Simulation summary

Crystal, Space group, System, Theory, Result, observed
C5Si7, P3m1, at 1.5 GPa, r²SCAN+D3(BJ), theoretical band gap 0.00 eV, -
Cd3Hg3Be5ZnS12, P31m, -, r²SCAN, cell volume per atom 20.1 A^3/atom, -
HfAl2SrO6, P4/mmm, 3 GPa, PBE0@PBE, theoretical band gap 4.62 eV, -
Pd3Au5, I4/mmm, -, PET-OMat-S (machine-learned potential), cell volume per atom 16.9 A^3/atom, -
Ba2ZrNbO6, P4/mmm, -, PBE, C33 295.6 GPa; C44 79.83 GPa, -
GeSi5C5Sn, R3, +2% (0001) biaxial strain, PBEsol, elastic strain energy 13.46 meV atom⁻¹; mean in-plane stress (negative in compression) 8.064 GPa, -
NiCoFe, P3m1, -, MEAM (force field), C44 65.68 GPa, -
ordered Hf0.4Zr0.2Ti0.4O2, R3m, -, PBEsol, cell volume per atom 10.0 A^3/atom, -
disilicon dinitride oxide, Cmc21, +2.4% [100] uniaxial strain, LDA, harmonic mean of the directional hole effective masses 1.984 m0; elastic strain energy 5.692 meV atom⁻¹; uniaxial stress σ (positive in tension) 6.657 GPa, -
ordered HgS0.25Se0.75, P3m1, +2.4% (0001) biaxial strain, AM05, elastic strain energy 10.62 meV atom⁻¹; mean in-plane stress (negative in compression) 2.453 GPa, -
SnWO5, I4mm, -, PBE, cell volume per atom 19.0 A^3/atom, -
ordered In0.6Ga0.4P0.4As0.6, R3m, "under biaxial strain of +1% in the (0001) plane, other dimensions fixed", WC, elastic strain energy 2.251 meV atom⁻¹; mean in-plane stress (negative in compression) 1.399 GPa, -
Cu2CsI3, Cmcm, +0.75% (010) biaxial strain, PBE, harmonic mean of the directional hole effective masses 1.423 m0, -
Bi2Te3, R-3m, -, PBE+D3(BJ), cell volume per atom 33.6 A^3/atom, volume 33.87 Å³/atom (diffraction)
nickelous oxide, R-3m, [1-100]–[0001] shear strain: +5.4%, PBE, maximum local spin moment 1.358 μB, "unstrained NiO (rhombohedral, R-3m): ordered moment 2 μB (for Ni, neutron diffraction)"
ZrTaS4, P2/m, -, r²SCAN+rVV10, DOS near EF (about ±0.2 eV) 0.349 states/eV per atom, -